HSE06@PBE run on HfSiO4 (Pmc21) finished: calculated E_gap = 6.46 eV; vs measured: HfSiO4 (amorphous): band gap 6.0 eV
PBE run on CoFeO2 (P4/mmm, no. 123) (remark: not the ground state) finished: magnetic moment per atom = 1.75 μ_B/atom
LAK run on MoMn (Cmmm) (remark: doubtful: it includes the strain energy of another functional's geometry) finished: formation energy from the elements = 0.40 eV/atom
PBEsol run on CuAu-ordered InAlAs2 (P-4m2, no. 115), +1.6% strain along [110], no Poisson relaxation finished: frequency of the lowest Γ-point optical mode (negative values denote imaginary frequencies) = 70.30 cm⁻¹
LDA run on MnLaPO (P4/nmm, no. 129), under an applied pressure of 4 GPa finished: maximum atom-resolved spin moment = 3.623 μ_B; vs measured: MnLaPO (ZrCuSiAs type tetragonal, P4/nmm) at ambient pressure: ordered moment 3.28 μB (powder, for Mn, neutron diffraction)
PBEsol run on PtNiCo2 (I4/mmm, no. 139) finished: magnetic moment per atom = 1.13 μ_B/atom
SevenNet-l3i5 (machine-learned potential) run on RuTiSr2O6 (P4/mmm, no. 123) finished: cell volume per atom = 12.4 A^3/atom
rev-vdW-DF2 run on WHfS2Te2 (P3m1) (remark: doubtful: it includes the strain energy of another functional's geometry) finished: formation energy from the elements = -0.71 eV/atom
PBE run on BiAsSe2Te, two-dimensional structure, strained -1% along both in-plane axes finished: ΔE vs. the undeformed cell = 1.800 meV/atom, mean in-plane 2D stress (positive = tensile) = -0.898 N/m
SevenNet-l3i5 (machine-learned potential) run on TaScS2 (P-3m1, no. 164) finished: formation energy from the elements = -1.15 eV/atom
PET-MAD-S 1.6+D3(BJ) (machine-learned potential) run on Mg3HgS2Se2 (Pmm2, no. 25) finished: formation energy from the elements = -1.25 eV/atom
PBE run on titanium diselenide, two-dimensional structure (remark: doubtful: it includes the strain energy of another functional's geometry) finished: formation energy from the elements = -1.10 eV/atom